First-principles data

At the PBEsol+DMFT at 600 K level, Ba<sub>2</sub>O<sub>6</sub>TiV (space group P4/mmm) (double counting: following, kelvin: 600) shows a spectral weight on magnetic ions normalised to the total at the poorer edge of the DMFT energy gap, assigned 0 if there is no gap or a broad band sets it of 0.0 %.
At the HSEsol level, Cl<sub>6</sub>Fr<sub>2</sub>NaSb (space group P6<sub>3</sub>mc) shows a calculated E<sub>gap</sub> of 4.03 eV.
At the r²SCAN+U level, Na<sub>11</sub>Ni<sub>5</sub>O<sub>16</sub> (space group Cm) shows a volume of 10.2 Å³/atom.
According to PBEsol+DMFT at 600 K, paramagnetic, NH4VCl3 (space group Cmcm) (double counting: following, kelvin: 600) has a band gap of the paramagnetic state from DMFT of 2.4 eV, a max. long-lived local moment m<sub>z</sub> (DMFT, PM phase) of 2.9 μB and a largest DMFT instantaneous on-site magnetic moment (z component) of 3.01 μB.
According to PBE, AsCs<sub>2</sub>LiO<sub>4</sub> (space group Cmc2<sub>1</sub>) has a volume of 19.8 Å³/atom. Measurements on it find a volume of 18.69 Å³/atom (diffraction).
According to PBE, Li3Ho3Bi4 (space group I-43d) (remark: 4f moments left out) has a total magnetic moment per atom of 0.00 μB/atom.
According to r²SCAN+rVV10, Ca<sub>3</sub>Sb<sub>3</sub>Y (space group C2) has a volume of 29.4 Å³/atom.
According to r2SCAN, Rb2MnCrO4 (space group I-4) has a maximum local magnetic moment of 3.82 μB and a saturation magnetic polarisation J<sub>s</sub> of 0.26 T.
At the r²SCAN+U level, F<sub>7</sub>Fe<sub>2</sub>K (space group I4/mmm) shows a maximum local magnetic moment of 3.87 μB, a saturation magnetic polarisation J<sub>s</sub> of 0.00 T and an energy change from FM to the most stable non-FM ordering of -86 meV per magnetic atom.
According to r²SCAN+U+rVV10, Cl<sub>6</sub>LiMnTl<sub>3</sub> (space group R-3m) has a formation enthalpy of -1.40 eV per atom.
According to r2SCAN, B<sub>4</sub>C<sub>7</sub>La<sub>7</sub>Ni<sub>2</sub> (space group I4/mmm) has a total magnetic moment per atom of 0.01 μB/atom.
According to r2SCAN, NiS<sub>8</sub>Zr<sub>4</sub> (space group C2/m) has a total magnetic moment per atom of 0.00 μB/atom.
According to HSE06, AlB<sub>2</sub>DyO<sub>6</sub> (space group C2) (remark: 4f levels left out) has a calculated E<sub>gap</sub> of 7.03 eV.
At the r²SCAN+rVV10 level, Bi<sub>2</sub>InK<sub>2</sub>Na (space group Ibam) shows a formation enthalpy of -0.52 eV per atom.
According to PBE, defect chalcopyrite mercury thiogallate (space group I-4) has a volume of 23.7 Å³/atom. In the lab, it shows a volume of 22.21 Å³/atom (diffraction).
At the PBE level, BC<sub>3</sub>Sc (space group Pbam) shows a formation enthalpy of -0.27 eV per atom.
At the r2SCAN level, Ag<sub>2</sub>BiO<sub>6</sub>Ta (space group R-3) shows a volume of 12.7 Å³/atom.
At the r2SCAN level, CsAg3O4 (space group P4/mmm) (no spin) shows a G of 17 GPa and an E of 44 GPa.
At the r2SCAN level, BaO<sub>7</sub>Te<sub>2</sub> (space group Imma) shows a volume of 15.5 Å³/atom.
According to r²SCAN+U, Mn4NF5 (space group Cmmm) has a formation enthalpy of -2.22 eV per atom.
According to PBEsol, rutile-type osmium dioxide has a volume of 10.5 Å³/atom. Experimentally, it has a volume of 10.75 Å³/atom (diffraction).
At the r2SCAN level, KMn<sub>3</sub>O<sub>6</sub> (space group C2/m) shows a calculated minimum direct energy gap of 0.86 eV.
According to r2SCAN, Na3AuTe (space group P4/nmm) has a crystal density of 4.68 g/cm3, a decomposition energy (negative if stable) of 63 meV atom⁻¹, a cohesive energy of 2.54 eV per atom and a N(E<sub>F</sub>) of 0.00 per eV per atom.
According to r²SCAN+rVV10, RbRh<sub>2</sub>Te<sub>6</sub>V (space group P-31m) (remark: the magnetic order is undecided) has a maximum local magnetic moment of 1.89 μB, a saturation magnetic polarisation J<sub>s</sub> of 0.06 T, an absolute value of the spin polarization at E<sub>F</sub> of 22 % and an energy change from FM to the most stable non-FM ordering of 0.0 meV per magnetic atom.
According to r²SCAN+U, BFe<sub>2</sub>LiO<sub>5</sub> (space group P2/m) (element: Li) has a calculated bandgap after full lithium extraction of 0.00 eV.
At the r2SCAN level, Cs3OI (space group Pm-3m) shows a volume of 40.5 Å³/atom.
According to r2SCAN, Fe<sub>2</sub>MnS<sub>6</sub>Sn (space group P-3m1) has a volume of 21.4 Å³/atom.
According to r2SCAN, CuGaO<sub>5</sub>P (space group C2/m) has a formation enthalpy of -1.90 eV per atom.
At the r²SCAN+rVV10 level, As<sub>4</sub>K<sub>4</sub>Ra<sub>2</sub>Sn (space group P6<sub>1</sub>) shows a total magnetic moment per atom of 0.00 μB/atom.
At the r²SCAN+U level, monoclinic Ba<sub>2</sub>CoO<sub>7</sub>Si<sub>2</sub> shows a total magnetic moment per atom of 0.00 μB/atom.
At the r²SCAN+rVV10 level, O<sub>6</sub>TeTm<sub>2</sub> (space group R-3) (spin polarisation off) shows a crystal density of 6.60 g/cm3.
At the r²SCAN+rVV10 level, InTaS3I (space group Pca21) (remark: the magnetic order is undecided) shows a total magnetic moment per atom of 0.11 μB/atom.